First-principles data

compound  space group  system  functional  remark  result  experiment
BeMg3SeTeS2  Cm  -1.6% uniaxial strain along [010]  PET-OMat-S+D3(BJ) (machine-learned potential)  -  atomic volume 23.0 Å³ per atom  -
HgAgPS4  Pc  -  rMS-RPBEl  doubtful: it includes the strain energy of another functional's geometry  heat of formation -0.11 eV atom⁻¹  -
cubic CaF2  -  -2% uniaxial deformation along [110]  HSE  -  calculated energy band gap 9.48 eV  unstrained CaF2 (Fm-3m): band gap = 11.8 eV
AgCuB2S2Se2  C2  -  GGA-PBEsol  -  softest optical mode frequency at q = 0 (negative if unstable) 37.11 cm^-1; average ε∞ 9.260; long-wavelength refractive index n∞ averaged over polarisation directions 3.043  -
KO3Cl phase II  R3m  -  r²SCAN  without LO-TO splitting  highest optical phonon frequency at Γ 913 cm^-1  KO3Cl (P21/m): highest zone-centre phonon = 982 cm⁻¹ (Raman)
BeCdSi2Bi4  I-4  -  PET-OMat-S (machine-learned potential)  -  softest optical mode frequency at q = 0 (negative if unstable) 33.32 cm^-1  -
Co2Cu2Al  I4/mmm  -  EAM (force field)  -  softest optical mode frequency at q = 0 (negative if unstable) 134.7 cm^-1  -
Ti3RuAg4  P4/mmm  on the lattice of Ti3RuPd4  LDA (VWN)  -  average DOS within approximately ±0.2 eV of the Fermi level 0.801 states/eV per atom; spin polarization P close to the Fermi level -1.51 %; highest spin moment of any atom 0.281 μB  -
MoNb2S5Se  Cm  -  r²SCAN+D3(BJ)  -  ⟨d⟩ from the Nb site to its 6 NNs 2.471 Å  -
TiNa2F6  P-31m  -  r²SCAN+D3(BJ)-ATM  -  max. Γ phonon freq. (computed cell) 608.0 cm^-1  -
RuGa2Al6  P-62m  -  PET-OMat-S (machine-learned potential)  -  elastic stiffness coefficient c44 36.39 GPa; isotropic Poisson ratio (VRH) 0.318; longitudinal sound velocity vl (polycrystalline) 5.409 km s⁻¹; shear sound speed (polycrystalline) 2.794 km s⁻¹; Debye temperature from elastic wave velocities 367.1 K  -
Ge3Se4O2  P1  -  GGA-PBEsol  -  static dielectric constant ε0 13.8  -